Hf3ZrN2 [Amm2] / PET-OMat-S (machine-learned potential) / Hill shear modulus 96.73 GPa / Hill Young's modulus E<sub>H</sub> 246.8 GPa / VRH Poisson's ratio 0.276 / isotropic aggregate V<sub>P</sub> 5.200 km s⁻¹ / polycrystalline transverse sound velocity 2.894 km s⁻¹ / Debye temperature Θ<sub>D</sub> from the average sound velocity 383.3 K
cubic TiNbCl<sub>6</sub> [No. 225] / SevenNet-0 (machine-learned potential) / Hill shear modulus 19.35 GPa / Hill Young's modulus E<sub>H</sub> 48.75 GPa / elastic stiffness coefficient c<sub>11</sub> 77.06 GPa / elastic stiffness coefficient c<sub>12</sub> 12.22 GPa / elastic stiffness coefficient c<sub>44</sub> 13.51 GPa / VRH Poisson's ratio 0.260
trigonal SrAlSiH [No. 156] / DFT-PBEsol / Hill shear modulus 43.02 GPa / Hill Young's modulus E<sub>H</sub> 102.3 GPa / elastic stiffness coefficient c<sub>11</sub> 151.0 GPa / elastic stiffness coefficient c<sub>12</sub> 42.60 GPa / elastic stiffness coefficient c<sub>13</sub> 25.37 GPa
Ba2ZrSnO6 [P4/mmm] / SevenNet-l3i5 (machine-learned potential) / Hill shear modulus 88.76 GPa / Hill Young's modulus E<sub>H</sub> 221.7 GPa / elastic stiffness coefficient c<sub>11</sub> 267.1 GPa / elastic stiffness coefficient c<sub>12</sub> 98.64 GPa / elastic stiffness coefficient c<sub>13</sub> 81.34 GPa / elastic stiffness coefficient c<sub>33</sub> 268.1 GPa
trigonal AlB<sub>2</sub>As<sub>3</sub> [No. 156] / DFT (r2SCAN) / Hill shear modulus 80.88 GPa / Hill Young's modulus E<sub>H</sub> 193.2 GPa / elastic stiffness coefficient c<sub>11</sub> 213.7 GPa / elastic stiffness coefficient c<sub>12</sub> 42.22 GPa / elastic stiffness coefficient c<sub>13</sub> 42.41 GPa
HfZrCoP [P21/m] / MACE-MPA-0 (machine-learned potential) / Hill shear modulus 66.44 GPa / Hill Young's modulus E<sub>H</sub> 172.2 GPa / VRH Poisson's ratio 0.296 / isotropic aggregate V<sub>P</sub> 5.004 km s⁻¹ / polycrystalline transverse sound velocity 2.693 km s⁻¹ / Debye temperature Θ<sub>D</sub> from the average sound velocity 353.1 K
hexagonal Zr<sub>6</sub>AlSiC<sub>4</sub> [No. 187] / MACE-MPA-0 (machine-learned potential) / Hill shear modulus 114.8 GPa / Hill Young's modulus E<sub>H</sub> 282.5 GPa / elastic stiffness coefficient c<sub>11</sub> 324.5 GPa / elastic stiffness coefficient c<sub>12</sub> 101.3 GPa / elastic stiffness coefficient c<sub>13</sub> 100.6 GPa / elastic stiffness coefficient c<sub>33</sub> 315.5 GPa
Ba₂AlNbSe₆ [#123] / PET-OMat-S (machine-learned potential) / Hill shear modulus 27.69 GPa / Hill Young's modulus E<sub>H</sub> 71.20 GPa / elastic stiffness coefficient c<sub>11</sub> 105.4 GPa / elastic stiffness coefficient c<sub>12</sub> 33.15 GPa / elastic stiffness coefficient c<sub>13</sub> 35.86 GPa / elastic stiffness coefficient c<sub>33</sub> 80.98 GPa
trigonal GdY<sub>2</sub>N<sub>3</sub> [No. 164] / DFT-PBEsol / Hill shear modulus 122.5 GPa / Hill Young's modulus E<sub>H</sub> 295.6 GPa / elastic stiffness coefficient c<sub>11</sub> 330.1 GPa / elastic stiffness coefficient c<sub>12</sub> 84.61 GPa / elastic stiffness coefficient c<sub>13</sub> 87.80 GPa / elastic stiffness coefficient c<sub>33</sub> 328.0 GPa
tetragonal HfWO<sub>4</sub> [No. 119] / CHGNet 0.3.0 (machine-learned potential) (remark: doubtful: it relaxed to a cell whose proportions differ from the given one's by over 8%) / Hill shear modulus 30.77 GPa / Hill Young's modulus E<sub>H</sub> 85.86 GPa / elastic stiffness coefficient c<sub>11</sub> 230.5 GPa / elastic stiffness coefficient c<sub>12</sub> 114.2 GPa / elastic stiffness coefficient c<sub>13</sub> 102.5 GPa / elastic stiffness coefficient c<sub>33</sub> 158.9 GPa
rhombohedral aluminum phosphide [No. 166] / PET-OMat-S+D3(BJ) (machine-learned potential) / Hill shear modulus 42.14 GPa / Hill Young's modulus E<sub>H</sub> 107.2 GPa / elastic stiffness coefficient c<sub>11</sub> 139.7 GPa / elastic stiffness coefficient c<sub>12</sub> 52.52 GPa / elastic stiffness coefficient c<sub>13</sub> 38.01 GPa / elastic stiffness coefficient c<sub>33</sub> 168.0 GPa
Mn2Fe4CdGe [R-3m] / MACE-MPA-0 (machine-learned potential) / Hill shear modulus 39.16 GPa / Hill Young's modulus E<sub>H</sub> 107.2 GPa / elastic stiffness coefficient c<sub>11</sub> 246.9 GPa / elastic stiffness coefficient c<sub>12</sub> 95.07 GPa / elastic stiffness coefficient c<sub>13</sub> 82.28 GPa / elastic stiffness coefficient c<sub>33</sub> 211.7 GPa
cubic Cs<sub>4</sub>SeS<sub>4</sub> [No. 215] / DFT-PBEsol / Hill shear modulus 6.76 GPa / Hill Young's modulus E<sub>H</sub> 17.49 GPa / elastic stiffness coefficient c<sub>11</sub> 26.14 GPa / elastic stiffness coefficient c<sub>12</sub> 8.25 GPa / elastic stiffness coefficient c<sub>44</sub> 5.59 GPa
gallium antimonide / DFT-PBE / Hill shear modulus 28.22 GPa / Hill Young's modulus E<sub>H</sub> 69.97 GPa / elastic stiffness coefficient c<sub>11</sub> 71.66 GPa / elastic stiffness coefficient c<sub>12</sub> 31.34 GPa / elastic stiffness coefficient c<sub>44</sub> 35.36 GPa / Vickers hardness predicted by an empirical model 4.262 GPa; vs lab value: shear modulus = 35.4 GPa (zincblende, isotropic polycrystal average), Young's modulus = 88 GPa (zincblende, isotropic polycrystal average), C11 = 88.34 GPa (single crystal, 300 K), C12 = 40.4 GPa (cubic, 298 K), C44 = 43.2 GPa (300 K), Knoop hardness = 4.41 GPa
rhombohedral CdMgO<sub>2</sub> [No. 166] / DFT-PBEsol / Hill shear modulus 70.32 GPa / Hill Young's modulus E<sub>H</sub> 182.2 GPa / VRH Poisson's ratio 0.295 / isotropic aggregate V<sub>P</sub> 6.209 km s⁻¹ / polycrystalline transverse sound velocity 3.345 km s⁻¹ / Debye temperature Θ<sub>D</sub> from the average sound velocity 497.7 K
L12 Zr<sub>3</sub>Al / MACE-MPA-0 (machine-learned potential) / Hill shear modulus 48.51 GPa / Hill Young's modulus E<sub>H</sub> 127.3 GPa / elastic stiffness coefficient c<sub>11</sub> 144.6 GPa / elastic stiffness coefficient c<sub>12</sub> 97.68 GPa / elastic stiffness coefficient c<sub>44</sub> 78.53 GPa / VRH Poisson's ratio 0.313; vs lab value: Young's modulus = 135 GPa (L1_2)